Simulation summary

Calculations on Rb2YMg3F12 (R-3m) with HSE yield a computed energy band gap of 0.00 eV.
Calculations on Cs2MnNpO6 (I4/mmm) with r²SCAN+U yield a computed energy band gap of 0.98 eV.
With r²SCAN+U, we obtain for Na2LiTiCl6 (P1) a computed energy band gap of 1.77 eV.
Calculations on Fe2Co2Pt3 (Cmmm) with r²SCAN yield a computed energy band gap of 0.00 eV.
With HSE, we obtain for Sm(IO3)3·2H2O (P-1) (remark: 4f levels left out) a computed energy band gap of 5.12 eV.
With r²SCAN, we obtain for NbV2Ir (P42/mmc) a computed energy band gap of 0.00 eV.
Calculations on La13Gd3O24 (C2) with HSE yield a computed energy band gap of 5.03 eV.
Calculations on C7H5N3O6 (P-1) with HSE yield a computed energy band gap of 3.86 eV.
With HSE, we obtain for AgIn(SO4)2 (R-3) a computed energy band gap of 4.91 eV.
With HSE, we obtain for C16H8N6 (P21/c) a computed energy band gap of 3.02 eV.
With HSE, we obtain for ErCuW2O8 (P-1) (remark: 4f levels left out) a computed energy band gap of 2.34 eV.
Calculations on KBa4Cl10 (C2/m) with HSE yield a computed energy band gap of 1.85 eV.
With HSE, we obtain for Ag4TeS4 (I4/m) a computed energy band gap of 0.00 eV.
Calculations on Rb3PbCu2F9 (P-3m1) with r²SCAN yield a computed energy band gap of 0.00 eV.
Calculations on TaRhPt2 (P4/mmm) with r²SCAN yield a computed energy band gap of 0.00 eV.
With r²SCAN, we obtain for Ti4MoRh3 (I4/mmm) a computed energy band gap of 0.00 eV.
Calculations on K6Hg2O (Fm-3m) with r²SCAN yield a computed energy band gap of 0.00 eV.
With HSE, we obtain for BaIn2O4 (Pnma) a computed energy band gap of 3.36 eV. Experiment gives BaIn2O4 (monoclinic, P21/c) a band gap of 2.8 eV (powder, diffuse reflectance).
Calculations on Cs2U3OsO12 (R-3m) with HSE yield a computed energy band gap of 1.73 eV.
With r²SCAN, we obtain for KMnTc2O8 (P-3m1) a computed energy band gap of 0.00 eV.
Calculations on Zn2Ti2SnO7 (Cmc21) with r²SCAN yield a computed energy band gap of 2.85 eV.
With HSE, we obtain for Cs2UCl4F2 (P-1) a computed energy band gap of 3.63 eV.
With r²SCAN, we obtain for MgAgAuGa (F-43m) a computed energy band gap of 0.00 eV.
With HSE, we obtain for ordered Mg0.5Zn0.5Po (I-42d) a computed energy band gap of 1.19 eV.